First-principles data

Be2CdZn3Te6 [P3m1], +1.5% shear strain between [1-100] and [11-20] by GGA-PBEsol (remark: doubtful) => average ε∞ 8.517, directionally averaged long-wavelength refractive index 2.918
orthorhombic As5Ga6InSb2 [#44], +1% biaxial strain in the (001) plane by r²SCAN => frequency of the lowest Γ-point optical mode (negative values denote imaginary frequencies) 36.08 1/cm
tetragonal Ti-Rh compound Ti2Rh [#139], -0.5% biaxial strain in the (100) plane by HSE => computed band gap 0.0 eV [lab value: unstrained Ti2Rh (phase not stated): band gap = 0 eV (a metal, no gap)]
monoclinic ordered BiTeI0.75Cl0.25 [#8] by HSE06+D3(BJ) => computed band gap 1.6 eV
cubic Cs2NaIrF6 (cesium sodium iridium fluoride) [#225] by HSE => V/N 17 Å3/atom
Ga4Te3Se [Pm] by HSE06+D3(BJ) => computed band gap 0.7 eV
orthorhombic BaAg2SnS4 (barium silver tin sulfide) [#23], -2.4% uniaxial strain along [010] by B1WC => computed direct gap Eg,dir 2.163 eV
cubic Pt-Mn compound PtMn [#221] by r²SCAN (remark: not the ground state) => magnetic moment per atom 2.3 μ_B/atom
rhombohedral BaY2Si6 (barium yttrium silicide) [#166] by PET-OMat-S (machine-learned potential) => formation energy -0.4 eV/atom
Ag2CdGeS4 [I-42m], +2% uniaxial strain along [100] by PET-OMat-S (machine-learned potential) => V/N 24 Å3/atom
orthorhombic AsIn4N3 [#25] by HSE12s => density of states N(E) averaged over approximately EF ± 0.2 eV 0.076 states/eV per atom
tetragonal Br5ClCs2Sn [#107] by PET-OMAD-S+D3(BJ) (machine-learned potential) => K0 17 GPa
monoclinic ordered SiSe1.5S0.5 [#5] by r²SCAN => S–neighbour distance averaged over the 2 closest atoms 2.147 Å, Se–neighbour distance averaged over the 2 closest atoms 2.285 Å
AgLaPtAu [R3m] by HSE => density of states N(E) averaged over approximately EF ± 0.2 eV 0.286 states/eV per atom, mean carrier speed at the Fermi energy 7.274 10⁵ m/s
triclinic Bi4O7 (bismuth oxide) [#2], -2% biaxial strain in the (001) plane by HSE12+SOC => computed direct gap Eg,dir 2.575 eV [lab value: unstrained Bi4O7 (P-1): band gap = 1.82 eV (powder, UV-vis diffuse reflectance)]
monoclinic ordered Ga0.5Al0.5BP2 [#6], -2.4% biaxial strain in the (100) plane, other dimensions held by r²SCAN (remark: without LO-TO splitting) => highest Γ-point phonon frequency 759 1/cm